DFT results

Task: estimate the DFT-HSE06 result for Ni3TeO6 (R3, #146).
Answer: volume 10.4 Å³/atom
Experimentally, Ni3TeO6 (R3) has a volume of 10.37 Å³/atom (292 K, diffraction).

Q: What does r2SCAN+rVV10 give for Ba3SnS5 (P4/ncc, #130)?
A: The enthalpy of formation is -1.85 eV per atom.

Q: What does DD-RSH-CAM, as a correction to r2SCAN give for the (11-20) face of BaBON (R3c, #161) (remark: a learned potential puts a cut that couldn't be used 0.09 J/m² lower)?
A: The electron affinity (EA) from the DD-RSH-CAM hybrid functional is -1.89 eV and the E_vac − E_VBM (DD-RSH-CAM, lowest-energy surface) is 3.42 eV.

Q: What does DFT-PBEsol give for ScPSe (Pnma, #62)?
A: The volume is 17.6 Å³/atom.

Q: What does DFT-r2SCAN give for the (1-11) face of Ru4SnGe2Si (P1, #1)?
A: The surface energy σ is 1.77 J m⁻².

Task: estimate the DFT-r2SCAN result for the (100) face of La2Ir2O (Fd-3m, #227).
Answer: surface energy σ 1.28 J m⁻²

Task: estimate the DFT-r2SCAN result for the (101) surface of Si5O4N4 (Pmn21) (remark: may be polar).
Answer: surface energy σ 2.19 J m⁻²

Task: estimate the DFT-r2SCAN result for PdPt4SiSb (P4/mmm).
Answer: net magnetic moment μ 0.00 μ_B/atom

Task: estimate the DFT-HSE06 result for BaSnN2 (P2_12_12_1, #19).
Answer: computed electronic band gap 2.62 eV

Task: estimate the r2SCAN+rVV10 result for the (100) face of BaB6 (Pm-3m, #221).
Answer: surface energy σ 2.67 J m⁻²

Task: estimate the r2SCAN0 result for Ca7CuMg16F48 (C2/m, #12).
Answer: enthalpy of formation -3.93 eV per atom

Task: estimate the DFT-r2SCAN result for CuScS2 (C2/m, #12).
Answer: crystal density 3.95 g/cm3, decomposition energy (negative if stable) -30 meV per atom and atomization energy per atom 4.94 eV per atom

Q: What does r2SCANh give for TlAg16Al7B8Se32 (P-4)?
A: The computed Eg^SOC is 1.93 eV, the crystal density is 5.58 g/cm3 and the decomposition energy (negative if stable) is 35 meV per atom.

Task: estimate the DFT-r2SCAN result for Hf3SiO8 (I-42m, #121).
Answer: crystal density 9.07 g/cm3, decomposition energy (negative if stable) 58 meV per atom and atomization energy per atom 7.44 eV per atom

Task: estimate the DFT-HSE06 result for CsSi3BP4 (P21/m).
Answer: computed electronic band gap 2.16 eV

Q: What does r2SCAN+rVV10 give for FeSbSe (P2_1/c, #14)?
A: The volume is 17.8 Å³/atom.

Task: estimate the DFT-r2SCAN result for MnTi3N4 (P4/mmm, #123).
Answer: crystal density 5.58 g/cm3, decomposition energy (negative if stable) 15 meV per atom, atomization energy per atom 6.15 eV per atom and DOS at EF 0.32 per eV per atom

Task: estimate the DFT-PBEsol result for CsBa2La11Cu20Au4 (R-3m, #166).
Answer: surface energy of the most stable facet and termination 0.12 J m⁻² and work function of the most stable termination of the lowest-energy surface 1.93 eV

Q: What does an optimally tuned hybrid with spin-orbit coupling give for Ag3TaTe2Se2 (Cmm2, #35)?
A: The computed electronic band gap is 2.33 eV.

Q: What does DFT-r2SCAN give for Ca2Y2Se5 (P-3m1, #164)?
A: The high-frequency dielectric constant ε∞ (r2SCAN) is 5.73.

Task: estimate the DFT-r2SCAN result for the (20-23) face of Nb9B2N8 (P-6m2, #187).
Answer: surface energy σ 2.69 J m⁻²

Task: estimate the DFT-HSE06 result for LiLuO2 (I41/amd).
Answer: computed lowest direct bandgap 5.90 eV

Task: estimate the DFT-r2SCAN result for Ge11RuSi12O48 (C2).
Answer: enthalpy of formation -2.29 eV per atom

Task: estimate the DFT-HSE06 result for SrO2 (C2/c, #15).
Answer: computed electronic band gap 5.18 eV